When TiSnPb2O6 [Pmm2] is calculated with MACE-MPA-0 (machine-learned potential), the incompressibility is 73 GPa. When HfSSe [P3m1] is calculated with GW (G0W0@PBE), the calculated energy gap is 1.3 eV. We ran PW91 on B2AsSb [P3m1] ((0001) in-plane biaxial strain of -2.4%, no out-of-plane cell relaxation) and found that its calculated direct band gap is 1.483 eV. When Mg2CaSb2 [P-3m1] (at the lattice parameters of CaMg2Bi2) is calculated with PBEsol, the calculated energy gap is 0.7 eV. When monoclinic hafnium(IV) oxide [P21/c] (-3% strain along [001], no Poisson relaxation) is calculated with PBEsol, the mean nearest-neighbour (NN) spacing is 2.055 Å, the distance from hafnium to the closest atom in its first coordination shell is 2.028 Å and the longest Hf bond length in the first coordination shell is 2.179 Å. When PdK2C2 [P-3m1] is calculated with GW (G0W0@LDA), the calculated energy gap is 2.0 eV. In experiments on PdK2C2 (P-3m1), the optical gap is 2.55 eV (at the absorption edge's inflection point, at an unstated temperature, by diffuse reflectance, on a powder). When Ru2PtNi [P-6m2] is calculated with PBEsol, the volume is 13 Å³/atom. We ran PBEsol on CsCl-type stannous telluride and found that its isotropic aggregate V_P is 3.033 km s⁻¹, its polycrystalline shear wave velocity is 1.301 km s⁻¹ and its Debye temperature from elastic constants is 144.8 K. Experimentally, SnTe (Fm-3m) has a longitudinal speed of sound of 3005 m/s and a transverse speed of sound of 1838 m/s. Experimentally, SnTe (cubic, Fm-3m) has a Debye temperature of 132 K. When MgBi2TiO6 [R3] (-1.6% biaxial strain in the (0001) plane) is calculated with PET-OMat-S (machine-learned potential), the energy difference ΔE with respect to the unstrained lattice is 6.085 meV/atom and the average of the two in-plane principal stresses (tension taken as positive) is -4.759 GPa. When CoScLa2O6 [P4/mmm] (at 3 GPa) is calculated with PBEsol, the calculated energy gap is 0.0 eV. When PbCa2BaO [P4/mmm] is calculated with PBE, the lowest q = 0 optical phonon frequency ν_opt (minus sign if imaginary) is 44.50 cm⁻¹. When a 2D form of Mo2W2S7Se is calculated with PBEsol (remark: doubtful), the E_vac − E_VBM is 5.7 eV. When zinc silicon nitride [P3m1] is calculated with PBEsol (remark: doubtful), the static dielectric constant ε_0 is 11. When hexagonal gallium mononitride (uniaxially strained by +1.5% along [11-20]) is calculated with GW (G0W0@PBE), the calculated energy gap is 2.9 eV. In the lab, unstrained GaN (P63mc) shows a band gap of 3.39 eV (300 K). When Al2Cu [P-3m1] (+1.2% biaxial strain in the (0001) plane) is calculated with LDA, the average DOS within approximately ±0.2 eV of the Fermi level is 0.240 states/eV per atom and the Fermi-surface average of v_F is 10.25 10⁵ m/s. We ran SevenNet-0 (machine-learned potential) on WMoO6 [P4mm] and found that its volume is 15 Å³/atom. When NbTaY2O8 [C2] (-0.75% (100) biaxial strain) is calculated with PBEsol (remark: doubtful), the CBM effective mass is 3.07 m0. We ran MACE-MPA-0 (machine-learned potential) on SnCuP2 [I-42d] (remark: without LO-TO splitting) and found that its maximum zone-center phonon frequency (no LO-TO splitting) is 277 cm⁻¹. We ran PBE+D3(BJ) on Janus SnSSe [P3m1] (+1.5% biaxial strain in the (0001) plane, other dimensions held) and found that its CBM effective mass is 0.33 m0. We ran AM05 on FeCo3 [P4/mmm] (+2% biaxial strain in the (100) plane) and found that its total magnetic moment per atom is 1.9 Bohr magnetons per atom. We ran SevenNet-0 (machine-learned potential) on Pt2NiAg2Cu7 [Pmmm] (-2.4% biaxial strain in the (001) plane) and found that its energy difference ΔE with respect to the unstrained lattice is 7.362 meV/atom and its average of the two in-plane principal stresses (tension taken as positive) is -3.946 GPa. When CrNbN2 [P-6m2] is calculated with MACE-MPA-0 (machine-learned potential), the heat of formation is -0.6 eV per atom. When BiMgK [P4/nmm] (shear strain of +1.5% between the [100] and [001] directions) is calculated with PBE, the mean nearest-neighbour (NN) spacing is 3.236 Å, the distance from bismuth to the closest atom in its first coordination shell is 3.015 Å and the longest Bi bond length in the first coordination shell is 3.025 Å. When KAgCl2 [P-3m1] is calculated with PBEsol, the volume is 25 Å³/atom.